Simulation summary

rutile HfO$_2$
functional: WC
ΔH$_f$: -3.51 eV/atom
expt.: HfO2 (monoclinic, P21/c): formation enthalpy -1144.7 kJ/mol (298 K)

rock-salt NaCl (space group #225)
functional: GGA-PBE
volume: 23.1 Å³/atom
expt.: volume 22.43 Å³/atom (diffraction)

SnSSe (space group P2/m), +3% uniaxial strain along [001], other dimensions held
functional: MACE-MPA-0+D3(BJ) (machine-learned potential)
strain energy: 7.219 meV/atom
σ$_{uniaxial}$ (tensile > 0): 3.098 GPa

NaAuC$_2$N$_2$ (space group #148), under biaxial strain of +1% in the (0001) plane
functional: SevenNet-l3i5 (machine-learned potential)
volume: 18.6 Å³/atom

ZrNiSi2 (space group Pmn21), +1.6% biaxial strain in the (001) plane
functional: MACE-MPA-0 (machine-learned potential)
volume: 14.5 Å³/atom

BiTiO$_3$ (space group #160)
functional: PET-OMat-S (machine-learned potential)
softest optical mode frequency at q = 0 (negative if unstable): -27.88 cm⁻¹

WC (space group P63mc)
functional: RPBE
calculated E$_g$: 0.00 eV
expt.: WC (P-6m2): band gap 0 eV (a metal, no gap)

CaCuOS (space group #63)
functional: AM05
DOS within ~0.2 eV of E$_F$: 0.598 states/eV per atom

Cd2HgZnS4 (space group P3m1), -1.6% biaxial strain in the (0001) plane
functional: PET-OMAD-S (machine-learned potential)
volume: 23.0 Å³/atom

TaSn2S3Se3 (space group P3m1)
functional: r²SCAN
DOS within ~0.2 eV of E$_F$: 0.235 states/eV per atom

Sr$_2$MnFeO$_6$ (space group #123)
functional: HSEsol
largest on-site spin moment: 3.551 Bohr magnetons

MoSeTe, 2D slab
functional: r²SCAN
remark: doubtful
ionization potential (IP): 4.90 eV

Ba$_3$CaCl$_8$ (space group #221)
functional: GGA-PBE
reciprocal of the direction-averaged inverse hole effective mass: 1.201 m_0
Voigt–Reuss–Hill shear modulus: 9.63 GPa
Hill-averaged Young's modulus: 26.19 GPa
elastic stiffness constant C$_{11}$: 57.88 GPa
elastic stiffness constant C$_{12}$: 18.05 GPa

WTiO$_4$ (space group #13)
functional: GGA-PBE
ΔH$_f$: -2.41 eV/atom

W$_2$SSe$_3$ (space group #156), uniaxially strained by +1.5% along [1-100], zero transverse strain
functional: GW (G0W0@PBEsol)
calculated E$_g$: 1.22 eV

cubic perovskite KCaF$_3$
functional: PET-OMat-S (machine-learned potential)
remark: without LO-TO splitting
highest phonon wavenumber at q = 0 (without LO–TO splitting): 402 cm⁻¹